Computed values

We ran PET-OMat-S (machine-learned potential) on In7P5As2 [R3m] and found that its shear modulus (VRH average) is 29.34 GPa, its E_Hill is 74.69 GPa, its C11 is 100.2 GPa, its C12 is 35.37 GPa, its C13 is 28.67 GPa and its C33 is 107.7 GPa.
When MgPbSeTe [R3m] is calculated with DFT-LDA, the volume is 27 Å3/atom.
When MnCrFe8B4Si2 [I4/m] is calculated with DFT-LDA, the magnetization M is 0.7 μB/atom.
We ran PW91 on the (110) surface of CoAgCu [I4mm] (7.4 Å film) and found that its magnetization M is 0.6 μB/atom.
We ran MACE-MPA-0 (machine-learned potential) on neutral v(Ti) (next to 2 C and 4 N) in ordered Hf1.5Ti1.5CN2 [Cm] (36-atom supercell, referenced to the pure elements) and found that its ΔEf is 4.2 eV.
We ran DFT-LDA on the (001) face of AuNiSn [I4/mmm] (film 18.8 angstroms in thickness) and found that its calculated bandgap is 0.0 eV.
We ran HSE06 hybrid DFT on the (11-20) surface of Al4As3Sb [R3m] (10.4 Å film) and found that its electron affinity χ is 4.3 eV.
We ran DFT (PBE) on ordered Zr0.5Ti0.5N [P4/mmm] and found that its formation energy is -1.7 eV/atom.
We ran AM05 on rock-salt ZrN [Fm-3m] and found that its near-Fermi-level density of states (DOS, window half-width ≈ 0.2 eV) is 0.334 states/eV per atom and its mean Fermi velocity ⟨vF⟩ is 10.19 10⁵ m/s.
When Co5AgPd [P2_1/m] is calculated with MACE-MPA-0 (machine-learned potential), the formation energy is 0.2 eV/atom.
When the (111) face of AuCu3-type YSn3 [Pm-3m] (film 5.4 angstroms in thickness) is calculated with DFT (PBEsol), the vacuum work function is 4.0 eV.
We ran DFT-LDA on zinc-blende GaP [F-43m] and found that its volume is 20 Å3/atom. Measurements on it find a volume of 20.24 Å³/atom (diffraction).
When neutral Nb(Pd) (site 2 of 2) in D022 NbPd3 (36 atoms per supercell) is calculated with DFT (PBEsol), the average displacement of first-nearest-neighbor atoms away from the defect site is 0.014 angstrom and the largest displacement magnitude among host-lattice atoms is 0.080 angstrom.
We ran DFT (PBE) on a (110) film of PtNiSi2 (~9 Å thick, outermost Ni replaced by Ir) and found that its near-Fermi-level density of states (DOS, window half-width ≈ 0.2 eV) is 0.339 states/eV per atom.
When Sc2AsPO8 [I-4m2] is calculated with DFT-LDA, the calculated bandgap is 4.3 eV.
We ran WC on the (100) face of ordered Cd0.6Hg0.4Se0.2Te0.8 [I-4m2] (film 9.3 angstroms in thickness) (remark: doubtful: it includes the strain energy of another functional's geometry) and found that its surface energy σ is 0.3 J/m².
When the (100) face of LiFeP [P4/nmm] (film 7.3 angstroms in thickness) is calculated with DFT (PBEsol) (remark: doubtful), the vacuum work function is 4.3 eV.
We ran MACE-MPA-0 (machine-learned potential) on CaEu [P-6m2] and found that its C44 is 7.52 GPa, its ν (Hill average) is 0.236, its polycrystalline longitudinal sound velocity is 2.755 km/s, its isotropic aggregate VS is 1.619 km/s and its Debye temperature ΘD from the average sound velocity is 152.7 K.
When a sheet of AlGa5Se6 is calculated with DFT (PBE) (remark: doubtful), the electron affinity χ is 3.8 eV.
When SnSi5 [P3m1] is calculated with r2SCAN meta-GGA, the formation energy is 0.1 eV/atom.
We ran HSE06 hybrid DFT on the (110) surface of anatase TiO2 [I41/amd] (6.7 Å film) and found that its ionization energy is 7.5 eV. When TiO2 (anatase, I41/amd) is measured, the ionisation energy is 7.3 eV (valence band maximum relative to vacuum).
When the (11-20) face of CoNiSbI [P3m1] (film 7.8 angstroms in thickness) is calculated with DFT (PBEsol), the near-Fermi-level density of states (DOS, window half-width ≈ 0.2 eV) is 0.878 states/eV per atom.
When neutral v(Li) in Li3Mg3Hg2 [P-6m2] (24 atoms per supercell) is calculated with DFT (PBEsol) (remark: doubtful), the near-Fermi-level density of states (DOS, window half-width ≈ 0.4 eV) is 0.357 states/eV per atom.
We ran DFT-LDA on CoCu4 [C2/m] and found that its near-Fermi-level density of states (DOS, window half-width ≈ 0.4 eV) is 0.714 states/eV per atom, its spin polarization around the Fermi energy is -53.23 % and its maximum local spin moment is 1.411 μ_B.
When the (110) face of Si (film thickness: 3.9 Å, termination: H) is calculated with DFT (PBE), the calculated bandgap is 2.1 eV. Experiment gives bulk Si (diamond structure, Fd-3m) a band gap of 1.1 eV (0 K).
When As substituting for O (site 1 of 2) in ScAlO3 perovskite [Pnma] (8.33% As) is calculated with DFT (PBEsol) (remark: doubtful), the cell spin magnetic moment is 0.488 μ_B and the maximum local spin moment is 0.121 μ_B.
We ran WC on the (110) face of MoGeSi [I4mm] (film 6.9 angstroms in thickness) and found that its near-Fermi-level density of states (DOS, window half-width ≈ 0.2 eV) is 0.740 states/eV per atom.
We ran HSE06@PBE on the (10-10) face of InAlS3 [P6_3/mmc] (film 10.2 angstroms in thickness) and found that its ionization energy is 6.4 eV.
When the (001) face of CaCl2-type CaBr2 [Pnnm] (film 6.5 angstroms in thickness) is calculated with optB86b-vdW (remark: doubtful: it includes the strain energy of another functional's geometry), the surface energy σ is 0.5 J/m².
When Si3CGe2 [I-4m2] is calculated with DFT (PBE) (remark: doubtful), the near-Fermi-level density of states (DOS, window half-width ≈ 0.2 eV) is 0.027 states/eV per atom.
When Cs2AgInBr5Cl [I4mm] is calculated with DFT (PBEsol) (remark: doubtful: the cell and its end members may not have kept one structure), the mixing energy relative to Cs2AgInBr6 and Cs2AgInCl6 in the Fm-3m structure is 2.697 meV per atom.
When the (010) face of ordered Zr0.5Ti0.5Si2 [Amm2] (film 7.2 angstroms in thickness) is calculated with DFT (PBE), the mean distance to the closest neighbouring atom is 2.501 angstrom, the slab thickness between the outermost nuclei is 6.002 angstrom and the minimum interatomic distance is 2.374 angstrom.